Simulation summary

When ordered Ga1.5Al0.5O3 [#8] is calculated with revPBE, the calculated band gap is 2.50 eV. As measured, Ga1.5Al0.5O3 (alloy, monoclinic beta, C2/m) has a band gap of 5.15 eV (film, XPS energy loss onset).

We ran HSE06@PBE on ordered Sn0.5Ge0.5O2 [#14] ((001) biaxial strain, ε = +0.5%) and found that its calculated band gap is 2.39 eV.

When Ba3HfTi2O9 [#8] ((001) biaxial strain, ε = -1.5%) is calculated with PBEsol, the calculated band gap is 2.10 eV.

We ran PBEsol on PtNi3PbSi [#156] and found that its calculated band gap is 0.00 eV.